{"compound": "trigonal ordered Mg₀.₃₇₅Cd₀.₆₂₅O", "space_group": "No. 156", "method": "MACE-MPA-0 (machine-learned potential)", "V/N [Å³/atom]": 15.2}
{"compound": "rhombohedral gallium aluminum oxide GaAlO₃", "space_group": "No. 161", "method": "MACE-MPA-0 (machine-learned potential)", "V/N [Å³/atom]": 9.3}
{"compound": "monoclinic scandium gallium oxide ScGaO₃", "space_group": "No. 12", "method": "SevenNet-0 (machine-learned potential)", "V/N [Å³/atom]": 12.2}
{"compound": "trigonal hafnium zirconium tantalum nitride HfZrTaN₃", "space_group": "No. 164", "method": "MACE-MPA-0 (machine-learned potential)", "V/N [Å³/atom]": 11.6}
{"compound": "orthorhombic rhenium iron silicide ReFe₂Si₇", "space_group": "No. 63", "method": "DFT (PBE)", "V/N [Å³/atom]": 13.4}
{"compound": "cubic Au₄NF", "space_group": "No. 215", "system": "at 2.5 GPa", "method": "PW91", "V/N [Å³/atom]": 18.7}
{"compound": "tetragonal ordered Rb₀.₅K₀.₅PbI₃", "space_group": "No. 123", "method": "MACE-MPA-0 (machine-learned potential)", "V/N [Å³/atom]": 52.1}
{"compound": "triclinic yttrium indium gallium nitride YIn₂Ga₉N₁₂", "space_group": "No. 1", "system": "+3% biaxial strain in the (010) plane", "method": "GFN1-xTB (tight binding)", "V/N [Å³/atom]": 13.8}
{"compound": "bcc cobalt", "method": "DFT (PBE)", "V/N [Å³/atom]": 11.1, "measured": "Co (Fm-3m): volume = 11.17 Å³/atom (diffraction)"}
{"compound": "monoclinic indium gallium aluminum phosphide InGaAlP₃", "space_group": "No. 8", "system": "at 4 GPa", "method": "RPBE+D3", "V/N [Å³/atom]": 21.4}
{"compound": "orthorhombic Zn₂CdS₂Se", "space_group": "No. 44", "method": "Stillinger-Weber (force field)", "V/N [Å³/atom]": 22.3}
{"compound": "RuIrO4", "space_group": "Cmmm", "method": "r2SCAN meta-GGA", "V/N [Å³/atom]": 10.6}